compound & space group & system & functional & result & expt. \\
\hline
Ni2BiGaO5 & Cmcm & - & PBE+U & E$_{form}$ -1.5 eV/atom & - \\
Li3SbO4 & I4/mmm & +1.6% biaxial strain in the (001) plane & PET-OMAD-S (machine-learned potential) & V/N 9 A^3/atom & unstrained Li3SbO4 (P2/c): volume = 9.49 Å³/atom (293 K, diffraction) \\
WMoTe$_{4}$ & #12 & -0.5% uniaxial strain along [010] & rVV10 & calculated direct band gap 0.921 eV & - \\
Ga$_{2}$PAs & #156 & -1.5% biaxial strain in the (0001) plane & DFT-LDA & E$_{strained}$ − E$_{unstrained}$ 5.844 meV/atom; mean in-plane normal stress in the tension-positive convention -3.064 GPa & - \\